RbAlS2 (C2)
functional: r2SCAN+rVV10
calculated bandgap energy: 3.17 eV

H2 O2 Pb1 (Pnnm)
functional: HSE
calculated bandgap energy: 3.24 eV

Ag1 Hf1 Rb1 Te3 (P21/m)
functional: HSE
calculated bandgap energy: 0.75 eV

Ca2Ir2AsP (P21)
functional: r²SCAN
calculated bandgap energy: 0.00 eV

O2 U1 (Pnma)
functional: r2SCAN+U
calculated bandgap energy: 1.55 eV
experiment: O2 U1 (Fm-3m): band gap = 1.87 eV (approximate value)

WMnP (Pnma)
functional: r²SCAN
calculated bandgap energy: 0.00 eV

Ga1 Li1 S2 (I-42d)
functional: DD-RSH-CAM with spin-orbit coupling
calculated bandgap energy: 4.97 eV
experiment: Ga1 Li1 S2 (orthorhombic Pna21): band gap = 4.15 eV (single crystal, optical absorption)

Al1 Li1 S4 Si1 (I-4)
functional: HSE
calculated bandgap energy: 4.23 eV